Calculated properties

ZnCuAs (P4/nmm) was studied in PBE, where its net magnetization equals 0.00 Bohr magnetons per atom. Co₂NaO₄ (Pmmn) (double counting: following, kelvin: 600) was studied in PBEsol+DMFT at 600 K, where its relative DMFT spectral weight of the magnetic ions at the poorer gap edge (taken as 0 for no gap or a gap set by a wide band) equals 0.0 %. BaPb2Cl6 (P-62c) was studied in r2SCAN+rVV10, where its formation energy from the elements equals -1.97 eV/atom. Experimentally, AuAgTe4 (P2/c) has a bulk modulus of 41.1 GPa (low-pressure monoclinic P2/c, single crystal, 300 K, high-pressure XRD). Within r2SCAN+rVV10, sylvanite (AuAgTe₄) is found to have a K0 of 37 GPa.